Computed values

We ran SCAN on CsKH<sub>6</sub>SnO<sub>6</sub> (R3) and found that its atomic volume is 12 Å³ per atom.

When Ba2ScTaO6 (P4/mmm) is calculated with AM05, the atomic volume is 14 Å³ per atom.

We ran PBE+D3 on In3SbBi2 (Pmm2) (-1% biaxial strain in the (001) plane) and found that its atomic volume is 30 Å³ per atom.

We ran rev-vdW-DF2 on Ge<sub>2</sub>SeCTe<sub>5</sub> (P3m1) and found that its atomic volume is 25 Å³ per atom.

Experimentally, ZnIn2S4 (Fd-3m) has a volume of 21.21 Å³/atom (diffraction). We ran PBE on cubic ZnIn2S4 (Fd-3m) and found that its atomic volume is 23 Å³ per atom.

When BaPI (Cc) (-2.4% biaxial strain in the (100) plane) is calculated with PBEsol, the atomic volume is 34 Å³ per atom.

When PbCd<sub>6</sub>HgSe<sub>8</sub> (Pm) ((001) biaxial strain, ε = +1.5%) is calculated with LDA, the atomic volume is 29 Å³ per atom.

We ran PBE+D3(BJ) on MgZnCu (Imma) (+2.4% uniaxial strain along [100]) and found that its atomic volume is 15 Å³ per atom.

When unstrained GaS (P63/mmc) is measured, the volume is 21.57 Å³/atom (diffraction). We ran LDA on GaS (P-6m2) ((0001) biaxial strain, ε = -1.5%) and found that its atomic volume is 20 Å³ per atom.

When ZrVC<sub>2</sub> (P4/mmm) is calculated with PBE, the atomic volume is 11 Å³ per atom.

Measurements on Cd3P2 (Pn-3m) find a volume of 22.25 Å³/atom (diffraction). We ran PBEsol on Cd<sub>3</sub>P<sub>2</sub> (Ia-3) and found that its atomic volume is 23 Å³ per atom.

When Mo<sub>2</sub>CSi (R-3m) is calculated with PET-MAD-S 1.6 (machine-learned potential), the atomic volume is 13 Å³ per atom.

In experiments on Ta2O5 (Pmmm) at ambient pressure, the volume is 12.73 Å³/atom (diffraction). When Ta<sub>2</sub>O<sub>5</sub> (Pmm2) (10 GPa) is calculated with PET-OMat-S (machine-learned potential), the atomic volume is 12 Å³ per atom.

We ran LDA on ordered In<sub>0.75</sub>Al<sub>0.25</sub>P (Pmmm) and found that its atomic volume is 19 Å³ per atom.

We ran LDA on CaSrSn<sub>2</sub>O<sub>6</sub> (P4/mmm) and found that its atomic volume is 13 Å³ per atom.

Experiment gives Te (P3121) a volume of 33.99 Å³/atom (diffraction). When Te (Pmma) is calculated with r2SCAN+rVV10, the atomic volume is 32 Å³ per atom.

We ran PBE+U on Ba<sub>2</sub>CoBiO<sub>6</sub> (I4/mmm) and found that its atomic volume is 15 Å³ per atom.

We ran PBE on Mg<sub>2</sub>SnSiO<sub>6</sub> (R3) ((0001) biaxial strain, ε = -1.5%) and found that its atomic volume is 10 Å³ per atom.

We ran PBEsol on half-Heusler MnCuSb (remark: not the ground state) and found that its atomic volume is 18 Å³ per atom.

When monoclinic In6TeSSe4 (#8) (biaxially strained by -2.4% in the (001) plane) is calculated with PBE+D3(BJ), the atomic volume is 26 Å³ per atom.

When Heusler TiAlRu<sub>2</sub> is calculated with r²SCAN, the atomic volume is 14 Å³ per atom.

We ran SevenNet-l3i5 (machine-learned potential) on trigonal Zn3SSeTe (#156) (biaxially strained by +1.5% in the (11-20) plane) and found that its atomic volume is 25 Å³ per atom.

When ZnS (F-43m) is measured, the volume is 19.84 Å³/atom (diffraction). We ran PET-MAD-S 1.6 (machine-learned potential) on cubic ZnS and found that its atomic volume is 20 Å³ per atom.

Experimentally, ZrO2 (P42/nmc) at ambient pressure has a volume of 11.13 Å³/atom (diffraction). When ZrO2 (P42/nmc) (at 6 GPa) is calculated with PET-OMAD-S (machine-learned potential), the atomic volume is 11 Å³ per atom.

We ran PBE on LiNbO3-type ZnGeO<sub>3</sub> (R3c) ((10-10) biaxial strain, ε = +1%) and found that its atomic volume is 10 Å³ per atom.

We ran r²SCAN on zinc-blende SnC (F-43m) and found that its atomic volume is 16 Å³ per atom.

When Cd<sub>3</sub>SeTe<sub>2</sub> (I-4m2) is calculated with LDA, the atomic volume is 31 Å³ per atom.

We ran PET-OMAD-S (machine-learned potential) on Ti<sub>3</sub>MoN<sub>2</sub> (Imm2) ((001) biaxial strain, ε = -2%) and found that its atomic volume is 12 Å³ per atom.

We ran r²SCAN on Zn<sub>2</sub>SnGeO<sub>6</sub> (R3) ((0001) biaxial strain, ε = +3%) and found that its atomic volume is 11 Å³ per atom.

We ran PBE+D3(BJ) on LaTl<sub>2</sub> (P6<sub>3</sub>/mmc) and found that its atomic volume is 29 Å³ per atom.

In experiments on unstrained NaTaO3 (Pm-3m), the volume is 12.15 Å³/atom (diffraction). When cubic NaTaO<sub>3</sub> (Pm-3m) ((001) biaxial strain, ε = +1%) is calculated with r²SCAN, the atomic volume is 13 Å³ per atom.

We ran PBE on ZrWN2 (P4/mmm) (at 1.5 GPa) and found that its atomic volume is 11 Å³ per atom.